Computed values

compound  symmetry  case  method  result  lab value
α-GaLiO$_{2}$  -  uniaxial strain ε = -0.5% along [0001]  PET-OMat-S (machine-learned potential)  lowest optical phonon at the zone centre (negative if imaginary) 183.5 cm⁻¹  -
F$_{6}$TaZr  Fm$\bar{3}$m, cubic  -  PET-OMat-S (machine-learned potential)  lowest optical phonon at the zone centre (negative if imaginary) 78.36 cm⁻¹  -
C$_{3}$Ge$_{5}$  P$\bar{4}$3m, cubic  -  SCAN  lowest optical phonon at the zone centre (negative if imaginary) 142.9 cm⁻¹  -
Ga$_{4}$Na$_{9}$  Cmcm, orthorhombic  -  PET-OMat-S (machine-learned potential)  lowest optical phonon at the zone centre (negative if imaginary) 15.24 cm⁻¹  -
Al$_{2}$As$_{2}$GaSb  P3m1, trigonal  -  DFT-LDA  lowest optical phonon at the zone centre (negative if imaginary) 48.29 cm⁻¹  -
PbSi5Ge6  Cm  -  SevenNet-l3i5 (machine-learned potential)  lowest optical phonon at the zone centre (negative if imaginary) 45.17 cm⁻¹  -
cubic O$_{3}$SrZr  Pm$\bar{3}$m, cubic  -  WC  lowest optical phonon at the zone centre (negative if imaginary) -57.71 cm⁻¹  -
parascandolaite (F$_{3}$KMg)  -  -  PBEsol+D3(BJ)  lowest optical phonon at the zone centre (negative if imaginary) 153.0 cm⁻¹; mean electronic relative permittivity 2.126; long-wavelength refractive index (mean over directions) 1.458; birefringence (extraordinary less ordinary index) 0.000  electronic permittivity 1.85 (single crystal, infrared reflectivity at room temperature), refractive index 1.404 (powder, at 589 nm, grain immersion)